{"compound": "Br2CsTl", "space_group": "R-3m", "method": "GGA-PBEsol", "remark": "without LO-TO splitting", "highest phonon wavenumber at q = 0 (without LO–TO splitting) [1/cm]": 90}
{"compound": "NiSn", "space_group": "P63/mmc", "system": "with the lattice vectors of IrSn", "method": "optB88-vdW", "remark": "without LO-TO splitting", "highest phonon wavenumber at q = 0 (without LO–TO splitting) [1/cm]": 154}
{"compound": "CaSSeY", "space_group": "R3m", "method": "r²SCAN", "remark": "without LO-TO splitting", "highest phonon wavenumber at q = 0 (without LO–TO splitting) [1/cm]": 277}
{"compound": "VIr2Rh", "space_group": "P4/mmm", "system": "-1% biaxial strain in the (110) plane", "method": "HSE", "remark": "without LO-TO splitting", "highest phonon wavenumber at q = 0 (without LO–TO splitting) [1/cm]": 251}
{"compound": "F6KTa", "space_group": "Fm-3m", "method": "PET-MAD-S 1.6 (machine-learned potential)", "remark": "without LO-TO splitting", "highest phonon wavenumber at q = 0 (without LO–TO splitting) [1/cm]": 683}
{"compound": "GeLuNi4", "space_group": "F-43m", "method": "HSE", "remark": "without LO-TO splitting", "highest phonon wavenumber at q = 0 (without LO–TO splitting) [1/cm]": 351}
{"compound": "CsF4KO2W", "space_group": "Cm", "method": "r²SCAN", "remark": "without LO-TO splitting", "highest phonon wavenumber at q = 0 (without LO–TO splitting) [1/cm]": 881}
{"compound": "Pb2S2SnTe", "space_group": "P-3m1", "method": "r²SCAN", "remark": "without LO-TO splitting", "highest phonon wavenumber at q = 0 (without LO–TO splitting) [1/cm]": 217}
{"compound": "AgMgZr", "space_group": "P63/mmc", "method": "PET-MAD-S 1.6 (machine-learned potential)", "remark": "without LO-TO splitting", "highest phonon wavenumber at q = 0 (without LO–TO splitting) [1/cm]": 265}
{"compound": "S2Zr", "space_group": "Pbca", "method": "GGA-PBEsol", "remark": "without LO-TO splitting", "highest phonon wavenumber at q = 0 (without LO–TO splitting) [1/cm]": 397, "expt.": "S2Zr (1T trigonal, P-3m1): highest zone-centre phonon 334 cm⁻¹ (300 K, micro-Raman spectroscopy)"}
{"compound": "Bi3La3SeTe2Y3", "space_group": "Cm", "system": "at 3 GPa", "method": "PET-MAD-S 1.6 (machine-learned potential)", "remark": "without LO-TO splitting", "highest phonon wavenumber at q = 0 (without LO–TO splitting) [1/cm]": 160}
{"compound": "CdCuSb4Sn2", "space_group": "I-4", "method": "r²SCAN", "remark": "without LO-TO splitting", "highest phonon wavenumber at q = 0 (without LO–TO splitting) [1/cm]": 193}
{"compound": "AgPdTi4Zr6", "space_group": "I4/mmm", "method": "PET-MAD-S 1.6 (machine-learned potential)", "remark": "without LO-TO splitting", "highest phonon wavenumber at q = 0 (without LO–TO splitting) [1/cm]": 213}
{"compound": "Pt2Si", "space_group": "I4/mmm", "system": "+1.8% shear strain between [110] and [001]", "method": "optB88-vdW", "remark": "without LO-TO splitting", "highest phonon wavenumber at q = 0 (without LO–TO splitting) [1/cm]": 326}
{"compound": "9R-SZn", "method": "SG4", "remark": "without LO-TO splitting", "highest phonon wavenumber at q = 0 (without LO–TO splitting) [1/cm]": 337, "expt.": "SZn (F-43m): highest zone-centre phonon 276.9 cm⁻¹ (inelastic neutron scattering at room temperature)"}
{"compound": "CsPb2RbSTe2", "space_group": "Cm", "system": "[001]–[010] shear strain: +5.4%", "method": "r²SCAN", "remark": "without LO-TO splitting", "highest phonon wavenumber at q = 0 (without LO–TO splitting) [1/cm]": 228}
{"compound": "AgS4ScSn", "space_group": "Imma", "method": "GGA-PBEsol", "remark": "without LO-TO splitting", "highest phonon wavenumber at q = 0 (without LO–TO splitting) [1/cm]": 358}
{"compound": "Li4NiZn3", "space_group": "P4/mmm", "method": "GGA-PBEsol", "remark": "without LO-TO splitting", "highest phonon wavenumber at q = 0 (without LO–TO splitting) [1/cm]": 467}
{"compound": "Au2KNaTe2", "space_group": "Amm2", "method": "r²SCAN", "remark": "without LO-TO splitting", "highest phonon wavenumber at q = 0 (without LO–TO splitting) [1/cm]": 191}
{"compound": "AuBaCdGe2", "space_group": "I-4m2", "method": "GGA-PBEsol", "remark": "without LO-TO splitting", "highest phonon wavenumber at q = 0 (without LO–TO splitting) [1/cm]": 200}
{"compound": "Al2BIn2N5", "space_group": "R3m", "method": "MACE-MPA-0 (machine-learned potential)", "remark": "without LO-TO splitting", "highest phonon wavenumber at q = 0 (without LO–TO splitting) [1/cm]": 1069}
{"compound": "Ca2F6Sr", "space_group": "P-31m", "system": "+1.6% (0001) biaxial strain, out-of-plane dimension fixed", "method": "HISS", "remark": "without LO-TO splitting", "highest phonon wavenumber at q = 0 (without LO–TO splitting) [1/cm]": 372}
{"compound": "CNTiV", "space_group": "I41md", "method": "GGA-PBEsol", "remark": "without LO-TO splitting", "highest phonon wavenumber at q = 0 (without LO–TO splitting) [1/cm]": 689}
{"compound": "AlCLaO", "space_group": "R-3m", "method": "SevenNet-l3i5+D3(BJ) (machine-learned potential)", "remark": "without LO-TO splitting", "highest phonon wavenumber at q = 0 (without LO–TO splitting) [1/cm]": 666}